Calculated properties

Task: estimate the SevenNet-0+D3(BJ) (machine-learned potential) result for CdSe [R3m].
Answer: volume 28.8 Å3/atom
In experiments on CdSe (P63mc), the volume is 28.05 Å³/atom (diffraction).

Q: What does PBEsol give for calcite-type GaBO3 (+0.8% strain applied along the [0001] axis)?
A: The volume is 8.7 Å3/atom.
Experiment gives unstrained GaBO3 (R-3c) a volume of 8.53 Å³/atom (100 K, diffraction).

Q: What does PBEsol give for RhPtNiAl3 [P3m1] (-1.5% biaxial strain in the (0001) plane)?
A: The volume is 12.9 Å3/atom.

Task: estimate the LDA result for Pt2AgGa2 [P-3m1].
Answer: volume 16.5 Å3/atom

Task: estimate the r2SCAN result for Mg2In [I4/mmm].
Answer: volume 22.8 Å3/atom

Q: What does PET-MAD-S 1.6 (machine-learned potential) give for CsAg2Bi [Pmmn]?
A: The volume is 34.8 Å3/atom.

Task: estimate the PBEsol+U result for Li2ZnGeTe4 [I-42m].
Answer: volume 28.7 Å3/atom

Task: estimate the r²SCAN+D4 result for Rb4HClBr2 [P2/m].
Answer: volume 36.6 Å3/atom

Task: estimate the PBEsol result for Ba3GeO5 [P-43m].
Answer: volume 18.8 Å3/atom

Q: What does PBEsol give for PdO2 [Pa-3]?
A: The volume is 10.9 Å3/atom.

Task: estimate the PBEsol result for CuSc2O [R3m] ((0001) plane strained biaxially by -1.5%).
Answer: volume 13.9 Å3/atom

Task: estimate the PBEsol result for W2SO5 [P4mm].
Answer: volume 17.8 Å3/atom

Task: estimate the r²SCAN+D3(BJ)-ATM result for Li2InAlSe4 [I-42m].
Answer: volume 24.0 Å3/atom

Task: estimate the r2SCAN result for In3GaAlAs5 [R3m].
Answer: volume 26.2 Å3/atom

Task: estimate the r2SCAN result for MgGaAlS3Te [P1].
Answer: volume 24.8 Å3/atom

Q: What does rMS-RPBEl give for LaNiPdAs2 [I-4m2] (+1.5% biaxial strain in the (110) plane)?
A: The volume is 18.6 Å3/atom.

Q: What does PBEsol give for V5Zn [Cmmm]?
A: The volume is 13.0 Å3/atom.

Task: estimate the r²SCAN+D3(BJ) result for CaZnOS [P6_3mc] (+1.5% strain applied along the [11-20] axis).
Answer: volume 17.1 Å3/atom

Task: estimate the BEEF-vdW result for Cd4SSe2Te [R3m] ((10-10) plane strained biaxially by +2%).
Answer: volume 31.7 Å3/atom

Q: What does optPBE-vdW give for Zr4SnGe [Imma]?
A: The volume is 21.9 Å3/atom.

Q: What does PBEsol give for Ag2Al [I4/mmm]?
A: The volume is 16.0 Å3/atom.

Q: What does rev-vdW-DF2 give for La2YHf [Pmmm]?
A: The volume is 30.1 Å3/atom.

Task: estimate the rVV10 result for PdAgC4N4 [Cmcm].
Answer: volume 18.1 Å3/atom

Q: What does PET-OMat-S (machine-learned potential) give for BaCuGe [P-6m2]?
A: The volume is 26.6 Å3/atom.